Al5NAs2Sb2 (Cm) (at 2 GPa) was studied in r2SCAN, where its distance from Sb to its farthest first-shell neighbor equals 2.637 Å and its ΔV/V equals -3.212 %.
Within HSE06, Ag3PSe4 (Pmn21) (+0.8% biaxial strain in the (100) plane) (remark: doubtful: this method may have relaxed the cell to another structure than the given one) is found to have a volume per atom of 25.4 Å3/atom.
Within SevenNet-l3i5 (machine-learned potential), PdPt2NiSi4 (Pm) is found to have a volume per atom of 14.5 Å3/atom.
GaSCl (R3m) (same cell size and shape as AlSCl) was studied in r2SCAN+D3(BJ), where its isotropic shear modulus μ (Hill approximation) equals 16.90 GPa, its Young's modulus E in the Hill approximation equals 43.12 GPa, its C11 equals 99.56 GPa, its C12 equals 29.70 GPa and its C13 equals 8.37 GPa.
Within r2SCAN, ScNi7O12 (Im-3) is found to have a volume per atom of 8.9 Å3/atom.
Within rev-vdW-DF2, Hg2SO4 (P2/c) (-1.2% biaxial strain in the (001) plane) is found to have a volume per atom of 16.9 Å3/atom. As measured, unstrained Hg2SO4 (P2/c) has a volume of 16.59 Å³/atom (295 K, diffraction).
Within SevenNet-0 (machine-learned potential), Ga3Co12Ir (P4/mmm) is found to have a C44 of 93.27 GPa, a VRH Poisson's ratio of 0.359, a longitudinal sound velocity vl (polycrystalline) of 5.128 km s⁻¹, a polycrystalline transverse sound velocity of 2.405 km s⁻¹ and a Debye temperature from elastic constants of 356.8 K.
Within PBEsol, GaPdV6 (Pm-3) (same cell size and shape as Cr6PdGa) is found to have an electronic density of states near the Fermi level (within about 0.2 eV) of 1.598 states/eV per atom.
NbAlSr2O6 (P4/mmm) (+1% [001] uniaxial strain) was studied in SevenNet-l3i5+D3(BJ) (machine-learned potential), where its strain energy per atom equals 0.727 meV atom⁻¹ and its uniaxial tensile stress (negative in compression) equals 1.887 GPa.
TiSn2 (Fddd) was studied in PET-OMat-S (machine-learned potential), where its volume per atom equals 22.7 Å3/atom.
Within PBEsol, Ca4SbAsBr2 (I-4m2) (remark: without LO-TO splitting) is found to have a maximum zone-center phonon frequency (no LO-TO splitting) of 222 cm-1.
Within PET-OMAD-S (machine-learned potential), ordered SnS0.2Se0.6Te0.2 (I4mm) (+1% [001] uniaxial strain) is found to have a volume per atom of 27.2 Å3/atom.
Ir6VTi (P-6m2) was studied in SevenNet-0 (machine-learned potential) (remark: without LO-TO splitting), where its maximum zone-center phonon frequency (no LO-TO splitting) equals 210 cm-1.
Within r2SCAN+D3(BJ), C18H10Cl2O2S2 (P-1) (under 3 GPa pressure) is found to have a distance from C to its farthest first-shell neighbor of 1.483 Å and a ΔV/V of -12.86 %.
HfTiV2Ge2 (Cmmm) was studied in PBEsol, where its ΔHf equals -0.64 eV per atom.
Within PBEsol, AlPdLu (Pnma) (+3% strain along the [001] axis, no transverse cell relaxation) is found to have an electronic density of states near the Fermi level (within about 0.4 eV) of 0.484 states/eV per atom, a strain energy per atom of 7.517 meV atom⁻¹ and a uniaxial tensile stress (negative in compression) of 4.241 GPa.
Within SevenNet-0 (machine-learned potential), ordered In0.5Al1.5O3 (C2/m) is found to have a bulk modulus B0 of 139 GPa.
VZr4C4 (I4/m) was studied in WC, where its net magnetization equals 0.06 μB per atom.
Within optB88-vdW, RbAsH6 (Pmmm) (under 2.5 GPa pressure) is found to have an electronic density of states near the Fermi level (within about 0.2 eV) of 0.086 states/eV per atom.
Within PBEsol, Pt3Cr (I4/mmm) (AFM stacking of FM (001) layers) is found to have a unit-cell parameter a of 3.849 Å, a cell length c of 15.54 Å, a mass density of 18.39 g/cm3 and an average nearest-neighbor distance of 2.706 Å.
Within r2SCAN, NiCo3Zr2Si4 (P-4m2) (remark: doubtful) is found to have an orbital moment m_orb of the most strongly magnetic element of 0.013 μ_B.
Within sX-LDA, MnCu2Cl4 (I-4) is found to have a computed bandgap energy of 3.62 eV.
Within r2SCAN, PdAg2Se (Cmcm) (-2.25% biaxial strain in the (001) plane) is found to have a distance from Pd to its farthest first-shell neighbor of 2.430 Å and a strain component in the direction normal to (001) of 3.746 %.
Within r2SCAN, Zr5Si4 (R-3m) (+0.75% biaxial strain in the (0001) plane) (remark: doubtful) is found to have a strain energy per atom of 0.696 meV atom⁻¹.
TiSiO4 (Cmmm) was studied in mBJ, where its orientationally averaged effective hole mass (harmonic average) equals 2.039 m0.
Zr3TiO8 (P-43m) (at 5 GPa) was studied in HSE06, where its volume per atom equals 10.6 Å3/atom.
Within HSE06, InAg2SeS2 (Cc) (+3% (001) biaxial strain) is found to have a computed bandgap energy of 0.00 eV.
Within r2SCAN, PtBa2O2F2 (I4/mmm) (-1.2% (110) biaxial strain) is found to have an electronic density of states near the Fermi level (within about 0.2 eV) of 0.345 states/eV per atom, a strain energy per atom of 2.709 meV atom⁻¹ and a mean in-plane stress (negative in compression) of -1.827 GPa.
Within PET-OMAD-S (machine-learned potential), K2GeI4 (I4/mmm) is found to have a lowest zone-centre optic mode frequency (negative when imaginary) of -30.63 cm-1.
Within LDA, SnCo2Ti (P4/mmm) (-1% (001) biaxial strain) is found to have a net magnetization of 0.30 μB per atom. In the lab, unstrained SnCo2Ti (full Heusler, Fm-3m) shows a saturation moment per atom of 0.49 μB.
Within sX-LDA, ordered FrNa0.5Li0.5Se (P-4m2) (-1.5% [100] uniaxial strain) is found to have a computed lowest direct bandgap of 2.254 eV and a median energy of optical transitions of 5.752 eV.
Within HSE06, Pd6CoFe (P4/mmm) (under 5 GPa pressure) is found to have a computed bandgap energy of 0.00 eV.